Calculations on Ge2BiSb3Se8 (Pm) with HSE03 yield a calculated energy gap of 0.34 eV. Calculations on CsRbSe6 (P1) with HSE06 yield a mass density of 3.919 g/cm^3, a mean nearest-neighbor separation of 2.656 Å, a lattice parameter a of 4.952 Å, a lattice parameter b of 10.19 Å, a lattice constant c of 11.73 Å and a mean interatomic distance between cesium and its 11 nearest neighbouring atoms of 3.903 Å. With LDA, we obtain for rhombohedral Al4InN2P3(11-20) surface (R3m) (5.5 Å thick layer) an electron affinity (EA) of 4.75 eV. Calculations on the Ga_Au[0] defect (5-fold site) in tetragonal Au3Ba2Ga4In (P-4m2) (30-site supercell, all Δμ = 0 relative to the elemental phases) with r²SCAN+SOC (remark: doubtful: it includes the strain energy of another functional's geometry) yield a formation energy of 0.38 eV. Calculations on monoclinic CoFe4Ni4Pd5 (Pm) with HSE06 (remark: doubtful: it includes the strain energy of another functional's geometry) yield an alloy formation enthalpy from the R3m parent compounds Ni2Fe2Co3 and Ni2Fe2Pd3 of 2.983 meV per atom. Calculations on the Ge_Sn defect in orthorhombic cadmium metastannate (1/8 substitution) with HSE06 yield a calculated largest eigenvalue gap in the neighborhood of the Fermi level of 2.582 eV and a calculated energy of the lowest unoccupied state relative to the highest occupied state of 2.582 eV. Measurements on undoped CdSnO3 (Pnma) find a band gap of 3.0 eV (powder). With PBEsol+DMFT, we obtain for the v_Al[0] defect (next to 4 Al and 12 Mn) in trigonal Al3HfMn8 (P3m1) (supercell of 36 atoms) a maximum long-time d-shell magnetic moment in the paramagnetic phase of 1.842 Bohr magnetons and a largest equal-time local magnetic moment of any d shell of 2.666 Bohr magnetons. With HSEsol, we obtain for Ni substituting for Au (4-fold site) in FrAuCl3 (I4/mmm) (1 in 8) a calculated largest eigenvalue gap in the neighborhood of the Fermi level of 0.580 eV, a calculated energy of the lowest unoccupied state relative to the highest occupied state of 0.580 eV, a total spin moment per cell of 1 Bohr magnetons and a maximum spin magnetic moment on a single atom of 1.193 Bohr magnetons. With GGA-PBEsol, we obtain for Y3Cu2AgAl3 (P-6) a ΔHf of -0.47 eV/atom. Calculations on tetragonal Cu2FePt(100) surface (I-4m2) (3.7 Å thick layer) with GGA-PBEsol yield a D(E) averaged from about 0.2 eV below to about 0.2 eV above EF of 0.941 states/eV per atom and a maximum spin magnetic moment on a single atom of 3.035 Bohr magnetons. Calculations on SrRuIrSi2 (I-4m2) with MACE-MPA-0 (machine-learned potential) yield a mean atomic volume of 18.5 A^3/atom. With LDA, we obtain for Al substituting for Ge (site 9 of 12) in SnGe12Si3 (Pm) (1 in 24) a substitutional energy of 0.41 eV. Calculations on Mn substituting for Rh in Sr3ScRhO6 (R-3c) (1 in 4) with RS-DDH yield a calculated largest eigenvalue gap in the neighborhood of the Fermi level of 3.600 eV, a calculated energy of the lowest unoccupied state relative to the highest occupied state of 3.600 eV, a total spin moment per cell of 4 Bohr magnetons and a maximum spin magnetic moment on a single atom of 3.467 Bohr magnetons. Calculations on monoclinic Ag2CdS3SiTe(010) surface (Cm) (3.9 Å thick layer) with HSE06 yield a calculated minimum direct band gap of 2.817 eV. With HSE06, we obtain for tetragonal GaPdY2(110) surface (P4/mmm) (9.9 Å thick layer) (remark: doubtful) a D(E) averaged from about 0.2 eV below to about 0.2 eV above EF of 0.482 states/eV per atom. With vdW-DF3-opt2, we obtain for orthorhombic BaHf2PbS8Sr2 (Amm2) (remark: doubtful: it includes the strain energy of another functional's geometry) an alloy formation enthalpy from the Cmmm parent compounds BaSrHfS4 and PbSrHfS4 of -2.437 meV per atom.